Calculated properties

1. MnRhAs [P4/nmm]: DFT-r2SCAN mean atomic volume 14.0 Å3/atom [measured: MnRhAs (P-62m): volume 15.02 Å³/atom (diffraction)]
2. Cs2RhCl2F4 [I4/mmm]: DFT-r2SCAN mean atomic volume 23.2 Å3/atom
3. LaNiSi [P213]: DFT-r2SCAN mean atomic volume 20.1 Å3/atom
4. BaSrPbCl6 [P-31c]: r2SCAN+rVV10 mean atomic volume 34.0 Å3/atom
5. ordered Ta0.5Nb2.5Sn [P-4m2]: DFT-r2SCAN mean atomic volume 18.6 Å3/atom
6. Ba2CaPbSe4 [P2/m]: r2SCAN+rVV10 mean atomic volume 31.6 Å3/atom
7. Mn9Te8 [P1]: r2SCAN+rVV10 mean atomic volume 24.6 Å3/atom
8. Mg6CuAu5 [Cmmm]: DFT-r2SCAN mean atomic volume 17.1 Å3/atom
9. BiSnMoO6 [P42nm]: r2SCAN+U mean atomic volume 13.2 Å3/atom
10. Mn2NiSi [F-43m]: DFT-r2SCAN mean atomic volume 12.0 Å3/atom
11. CrCl2 (chromium(II) chloride) [Pnnm]: r2SCAN+U mean atomic volume 23.5 Å3/atom [measured: volume 22.88 Å³/atom (diffraction)]
12. Ti4Mo2Ge3C3 [C2/c]: DFT-r2SCAN mean atomic volume 13.2 Å3/atom